Simulation summary

Ba2Ag7 (R-3m, no. 166), (0001) surface / RPBE (remark: relaxed again to a volume 9% larger than its try's) / ΔE_CO* (RPBE) -0.40 eV / carbon adsorption energy calculated with the RPBE functional 3.83 eV / RPBE adsorption energy of C relative to that of CO 4.24 eV
Tl3VO4 (Imm2) / HSE / calculated E_gap 3.36 eV
Bi2Os2O7 (Fd-3m, no. 227), (331) surface / GGA-PBEsol / E_surf 1.04 J m-2
Cu3RuO6 (R-3) / r²SCAN / mean atomic volume 10.1 A^3/atom
arcanite (potassium sulfate) / r²SCAN / net spin moment 0.00 μB per atom
sodium yttrium bromide (Na3YBr6) (P2_1/c, no. 14) / G0W0 with spin-orbit coupling / calculated E_gap 7.05 eV
Cu3AsS4 (I-42m) / r²SCAN+rVV10 / mean atomic volume 17.9 A^3/atom [experiment: Cu3AsS4 (Pmn21): volume = 18.37 Å³/atom (diffraction)]
Ba2SrB18 (P4/mmm, no. 123), interstitial Rh atom / r²SCAN / Rh binding energy (one added atom) -3.44 eV / volume change on inserting one Rh atom 9.8 Å3 / change in total cell magnetisation on addition of one rhodium atom 0.00 Bohr magnetons
TiAuAl (P6_3/mmc, no. 194), (0001) surface / r²SCAN / H adsorption energy (r2SCAN) -0.449 eV
copper metavanadate (CuV2O6) (P-1, no. 2) / r²SCAN+U / heat of formation -1.99 eV/atom
BiMnO(AsO4) (P-1, no. 2) / r²SCAN / heat of formation -1.59 eV/atom
MoTe6O6F30 (P-1) / r²SCAN+D4 / calculated E_g (direct) 3.24 eV
NaLaNi (Cmcm) / r²SCAN / net spin moment 0.00 μB per atom
SrIr2O6 (P-31m, no. 162), (10-11) surface, slab: large / RPBE / oxygen adsorption energy calculated with the RPBE functional 1.54 eV
Ti3Zn2O (P4132), (111) surface / r²SCAN / E_surf 1.98 J m-2
W7Ni6 (R-3m, no. 166) / r²SCAN / shear modulus G 75 GPa / modulus of elasticity in tension 207 GPa
Heusler Ni2TaGa, (110) surface, treated as non-magnetic / r²SCAN+rVV10 / E_surf 2.40 J m-2
La2Ir3Ge5 (Ibam), (021) surface / r²SCAN / E_surf 1.28 J m-2
InGaTe (P2_1/m, no. 11) / r²SCAN / calculated E_gap 0.00 eV
scandium hydroxide (Sc(OH)3) (R-3, no. 148) / HSE / calculated E_g (direct) 7.23 eV / mass per unit volume 2.61 g/cm³ / E_compound − E_competing phases 5 meV per atom [experiment: Sc(OH)3 (Im-3): density = 2.65 g/cm³]
silver titanate (Ag2TiO3) (C2/c, no. 15) / the study of doping limits (r²SCAN, against HSE06's band edges) / n-type pinning energy below the CBM 1.13 eV / VBM-referenced Fermi energy at the hole-doping limit 0.92 eV
Hf2ZnAl3 (P6_3/mmc, no. 194), (11-22) surface / r²SCAN / E_surf 1.89 J m-2
Mo5C2 (C2/c, no. 15), (001) surface / r²SCAN / work function Φ 4.01 eV
orthorhombic copper cadmium germanium selenide, neutral Se monovacancy, Se-rich growth conditions / r²SCAN+rVV10 / ΔE_f 2.15 eV